Calculated properties

| Crystal | Symmetry | System | Theory | Volume [Å³ per atom] | experimental value |
|---|---|---|---|---|---|
| GaAg | No. 187 | - | PBE+D3 | 16.9 | GaAg (Pm-3m): volume = 15.94 Å³/atom (diffraction) |
| 2H-Ge | - | under an applied pressure of 6 GPa | PBE | 22.0 | Ge (Fd-3m) at ambient pressure: volume = 22.64 Å³/atom (298 K, diffraction) |
| In2AlP2As | No. 119 | - | PBE | 25.3 | - |
| InSc2N3 | No. 71 | - | MACE-MPA-0 (machine-learned potential) | 11.9 | - |
| GaAlAs2 | P3m1 | +3.6% uniaxial strain along [0001] | PET-OMAD-S (machine-learned potential) | 23.4 | - |
| NaCl-type NaBr | - | -1% equibiaxial strain in (110) | PET-MAD-S 1.6 (machine-learned potential) | 26.0 | unstrained NaBr (Fm-3m): volume = 26.64 Å³/atom (diffraction) |
| antifluorite Li2Se | Fm-3m | +1.6% uniaxial strain along [001] | PET-OMAD-S (machine-learned potential) | 17.7 | unstrained Li2Se (Fm-3m): volume = 18.05 Å³/atom (diffraction) |
| RuWSi | No. 216 | - | PET-OMat-S (machine-learned potential) | 16.5 | - |